Within PW91, rock-salt yttrium antimonide is found to have a near-Fermi-level density of states (DOS, window half-width ≈ 0.2 eV) of 0.143 states/eV per atom.
Within PBE, HfNb3Si4 (#6) (under uniaxial strain of +2.4% in the [100] direction, other dimensions fixed) is found to have a near-Fermi-level density of states (DOS, window half-width ≈ 0.2 eV) of 0.539 states/eV per atom, a strain energy E_s of 8.787 meV/atom and a uniaxial normal stress (compression negative) of 7.282 GPa.
Within PBE, Al2MoRh (#123) is found to have a near-Fermi-level density of states (DOS, window half-width ≈ 0.2 eV) of 0.609 states/eV per atom and a Fermi-surface average of v_F of 5.402 10⁵ m/s.
Nb2O6PbSr (#121) was studied in PBE, where its near-Fermi-level density of states (DOS, window half-width ≈ 0.2 eV) equals 0.330 states/eV per atom.
PdAuSn8 (C222) (+1.6% uniaxial strain along [010]) was studied in r2SCAN, where its near-Fermi-level density of states (DOS, window half-width ≈ 0.2 eV) equals 0.374 states/eV per atom, its strain energy E_s equals 0.606 meV/atom and its uniaxial normal stress (compression negative) equals 0.395 GPa.
HfN5Nb4 (#139) (at p = 3 GPa) was studied in r2SCAN, where its near-Fermi-level density of states (DOS, window half-width ≈ 0.2 eV) equals 0.348 states/eV per atom.
Experimentally, unstrained FeNi (alloy, Fm-3m) has an ordered moment of 2.6 μB (for Fe, neutron diffuse scattering). Within PBE, FeNi (#166) (+0.5% (0001) biaxial strain) is found to have a near-Fermi-level density of states (DOS, window half-width ≈ 0.2 eV) of 0.933 states/eV per atom, a Fermi-surface average of v_F of 3.390 10⁵ m/s, a degree of spin polarisation around E_F of -63.50 %, a maximum local spin moment of 2.576 Bohr magnetons and an avg. in-plane stress (+ = tension) of 1.729 GPa.
Within PBEsol, N2NbTa (#156) is found to have a near-Fermi-level density of states (DOS, window half-width ≈ 0.2 eV) of 0.249 states/eV per atom and a Fermi-surface average of v_F of 3.351 10⁵ m/s.